Calculated properties

Experimentally, unstrained HfO2 (monoclinic, P21/c) has a smallest direct gap of 5.61 eV (powder, 300 K, diffuse reflectance).
Q: What does HSE06@PBE give for monoclinic HfO2 [P21/c] (-2% biaxial strain in the (001) plane)?
A: The theoretical smallest valence-to-conduction band gap at the same k-point is 6.048 eV.

Q: What does HSE06 give for In$_2$GaAlAs$_4$ [No. 115]?
A: The theoretical E$_g$ is 0.67 eV.